Calculated properties

Within DFT (PBEsol), Zr4N [No. 65] (remark: without LO-TO splitting) is found to have a top zone-centre optical mode of 526 1/cm.
Ba4As2BrI [No. 166] was studied in DFT (PBEsol) (remark: without LO-TO splitting), where its top zone-centre optical mode equals 163 1/cm.
Within MACE-MPA-0 (machine-learned potential), TaNbCo6Al4 [No. 139] (-1.5% equibiaxial strain in (001)) (remark: without LO-TO splitting) is found to have a top zone-centre optical mode of 383 1/cm.
Within PET-OMAD-S (machine-learned potential), CuIn3Sb2Te2 [P-4m2] (-3% uniaxial strain along [100], other dimensions held) (remark: without LO-TO splitting) is found to have a top zone-centre optical mode of 190 1/cm.
Within DFT (PBEsol), Ti6Mn3Al2Tl [No. 65] (with the lattice vectors of Ti6Mn3TlIn2) (remark: without LO-TO splitting) is found to have a top zone-centre optical mode of 287 1/cm.
In2Ga5N4As3 [No. 8] was studied in MACE-MPA-0 (machine-learned potential) (remark: without LO-TO splitting), where its top zone-centre optical mode equals 451 1/cm.
AuAlS2 [P2/c] was studied in DFT (r2SCAN) (remark: without LO-TO splitting), where its top zone-centre optical mode equals 440 1/cm.
Within DFT (r2SCAN), GeHf2Te3 [No. 164] (remark: without LO-TO splitting) is found to have a top zone-centre optical mode of 174 1/cm.
CaPd3B [No. 99] was studied in SevenNet-l3i5 (machine-learned potential) (remark: without LO-TO splitting), where its top zone-centre optical mode equals 517 1/cm.
In4Al3P4Bi3 [No. 160] was studied in DFT (PBEsol) (remark: without LO-TO splitting), where its top zone-centre optical mode equals 419 1/cm.
Te [No. 152] ([0001] axis strained uniaxially by +1%) was studied in DFT (PBEsol) (remark: doubtful: it relaxed to a cell whose proportions differ from the given one's by over 8%; without LO-TO splitting), where its top zone-centre optical mode equals 124 1/cm. Experiment gives unstrained Te (P3121) a highest zone-centre phonon of 141.2 cm⁻¹ (powder, Raman).
ordered PbSe0.8Te0.2 [No. 166] (+1% equibiaxial strain in (0001)) was studied in DFT (PBEsol) (remark: without LO-TO splitting), where its top zone-centre optical mode equals 142 1/cm.